Crystal & Symmetry & Case & experimental value & Theory & Volume [Å3/atom] \\
\hline
c-hafnia & - & - & volume = 11.15 Å³/atom (diffraction) & SevenNet-l3i5 (machine-learned potential) & 10.9 \\
trigonal SnGeSi & P3m1 & -1.2% uniaxial strain along [0001] & - & PET-MAD-S 1.6 (machine-learned potential) & 25.7 \\
trigonal MgGeNP & P3m1 & - & - & PBE & 17.3 \\
monoclinic Cu2PbZrS4 & Pm & - & - & PBEsol & 19.4 \\